First-principles data

Q: What does SevenNet-0 (machine-learned potential) give for ordered Sc$_{0.75}$Ga$_{0.25}$N (R$\bar{3}$m, rhombohedral)?
A: The shear modulus (VRH average) is 101.7 GPa, the Hill-averaged Young's modulus is 263.1 GPa, the elastic modulus C$_{11}$ is 353.4 GPa, the elastic modulus C$_{12}$ is 155.2 GPa, the elastic modulus C$_{13}$ is 130.5 GPa and the elastic modulus C$_{33}$ is 371.0 GPa.

Q: What does MACE-MPA-0 (machine-learned potential) give for Sn4PbGe3 (Pm)?
A: The shear modulus (VRH average) is 12.26 GPa and the Hill-averaged Young's modulus is 32.99 GPa.

Task: estimate the PET-OMat-S (machine-learned potential) result for Hf2NbMoN4 (P3m1).
Answer: shear modulus (VRH average) 140.9 GPa, Hill-averaged Young's modulus 359.3 GPa, elastic modulus C$_{11}$ 406.7 GPa, elastic modulus C$_{12}$ 131.0 GPa, elastic modulus C$_{13}$ 204.8 GPa and elastic modulus C$_{33}$ 562.4 GPa

Q: What does PET-OMAD-S (machine-learned potential) give for InGa$_2$SbAs$_2$ (P3m1, trigonal)?
A: The shear modulus (VRH average) is 24.78 GPa, the Hill-averaged Young's modulus is 63.92 GPa, the elastic modulus C$_{11}$ is 79.76 GPa, the elastic modulus C$_{12}$ is 33.45 GPa, the elastic modulus C$_{13}$ is 31.04 GPa and the elastic modulus C$_{33}$ is 109.0 GPa.

Task: estimate the DFT-PBEsol result for GaN (P6$_3$/mmc, hexagonal).
Answer: shear modulus (VRH average) 55.38 GPa, Hill-averaged Young's modulus 153.3 GPa, energy relative to wurtzite 567.8 meV atom⁻¹ and ν (Hill average) 0.384
As measured, GaN (P63mc) has a shear modulus of 123 GPa (isotropic average of measured elastic constants), a Young's modulus of 308 GPa (single crystal) and a Poisson's ratio of 0.183 (298 K).

Q: What does MACE-MPA-0+D3(BJ) (machine-learned potential) give for Hg$_3$S$_2$Te (C2, monoclinic) (ordered P1 structure with 13% unlike-atom pairs)?
A: The shear modulus (VRH average) is 12.27 GPa, the Hill-averaged Young's modulus is 31.42 GPa, the highest zone-center phonon frequency of the computed cell is 332.2 cm⁻¹, the energy per atom referenced to the C2-ordered phase with 27% unlike pairs is -1.606 meV atom⁻¹, the ν (Hill average) is 0.280 and the polycrystalline longitudinal sound velocity is 2.190 km/s.

Q: What does PET-OMAD-S (machine-learned potential) give for Sc3InYN5 (I4mm)?
A: The shear modulus (VRH average) is 129.6 GPa, the Hill-averaged Young's modulus is 314.5 GPa, the elastic modulus C$_{11}$ is 363.1 GPa, the elastic modulus C$_{12}$ is 78.95 GPa, the elastic modulus C$_{13}$ is 104.2 GPa and the elastic modulus C$_{33}$ is 341.6 GPa.

Task: estimate the SevenNet-0 (machine-learned potential) result for TiLi2 (P63/mmc).
Answer: shear modulus (VRH average) 15.55 GPa, Hill-averaged Young's modulus 43.40 GPa, elastic modulus C$_{11}$ 88.77 GPa, elastic modulus C$_{12}$ 59.47 GPa, elastic modulus C$_{13}$ 58.32 GPa and elastic modulus C$_{33}$ 90.41 GPa

Q: What does PET-OMat-S (machine-learned potential) give for θ-Ga2Cu (P4/mmm)?
A: The shear modulus (VRH average) is 18.39 GPa, the Hill-averaged Young's modulus is 50.85 GPa, the elastic modulus C$_{11}$ is 107.6 GPa, the elastic modulus C$_{12}$ is 35.20 GPa, the elastic modulus C$_{13}$ is 68.67 GPa and the elastic modulus C$_{33}$ is 98.92 GPa.

Q: What does DFT (LDA) give for Al$_2$InSb$_3$ (I$\bar{4}$m2, tetragonal)?
A: The shear modulus (VRH average) is 27.95 GPa, the Hill-averaged Young's modulus is 71.50 GPa, the elastic modulus C$_{11}$ is 96.84 GPa, the elastic modulus C$_{12}$ is 24.35 GPa and the elastic modulus C$_{13}$ is 41.11 GPa.

Task: estimate the PET-MAD-S 1.6 (machine-learned potential) result for CuLiIBr (R3m, rhombohedral).
Answer: shear modulus (VRH average) 8.75 GPa, Hill-averaged Young's modulus 23.84 GPa, elastic modulus C$_{11}$ 46.01 GPa, elastic modulus C$_{12}$ 23.52 GPa, elastic modulus C$_{13}$ 18.41 GPa and elastic modulus C$_{33}$ 47.40 GPa

Q: What does PET-OMat-S (machine-learned potential) give for CrN (I4/mmm, tetragonal)?
A: The shear modulus (VRH average) is 135.2 GPa, the Hill-averaged Young's modulus is 330.2 GPa, the ν (Hill average) is 0.221, the polycrystalline longitudinal sound velocity is 7.784 km/s, the speed of sound (shear waves, polycrystal) is 4.658 km/s and the Debye temperature from elastic wave velocities is 743.4 K.
In the lab, CrN (Fm-3m) shows a Young's modulus of 400 GPa (298 K) and a Poisson's ratio of 0.22 (film).

Q: What does DFT-PBEsol give for Mg2SnGeO6 (R3)?
A: The shear modulus (VRH average) is 87.87 GPa, the Hill-averaged Young's modulus is 223.2 GPa, the elastic modulus C$_{11}$ is 319.2 GPa, the elastic modulus C$_{12}$ is 130.6 GPa and the elastic modulus C$_{13}$ is 81.78 GPa.

Q: What does rigid-ion Morse (force field) give for Al$_2$MgO$_4$ (Imma, orthorhombic)?
A: The shear modulus (VRH average) is 107.9 GPa and the Hill-averaged Young's modulus is 278.8 GPa.
Measurements on Al2MgO4 (Fd-3m) find a Young's modulus of 238 GPa (ceramic). Measurements on Al2MgO4 (spinel, Fd-3m) find a shear modulus of 104 GPa (ceramic, hot-pressed, theoretically dense).

Q: What does EAM (force field) give for AlCo$_2$ (P$\bar{3}$m1, trigonal)?
A: The shear modulus (VRH average) is 51.54 GPa, the Hill-averaged Young's modulus is 139.9 GPa, the elastic modulus C$_{11}$ is 268.1 GPa, the elastic modulus C$_{12}$ is 127.7 GPa, the elastic modulus C$_{13}$ is 101.0 GPa and the elastic modulus C$_{33}$ is 275.4 GPa.

Task: estimate the GFN1-xTB (tight binding) result for Sn (P6$_3$/mmc, hexagonal).
Answer: shear modulus (VRH average) 19.21 GPa, Hill-averaged Young's modulus 51.92 GPa, elastic modulus C$_{11}$ 84.64 GPa, elastic modulus C$_{12}$ 46.16 GPa, elastic modulus C$_{13}$ 43.18 GPa and elastic modulus C$_{33}$ 90.05 GPa
Experimentally, Sn (tetragonal, I41/amd) has a shear modulus of 20.4 GPa (polycrystal) and a Young's modulus of 49.9 GPa.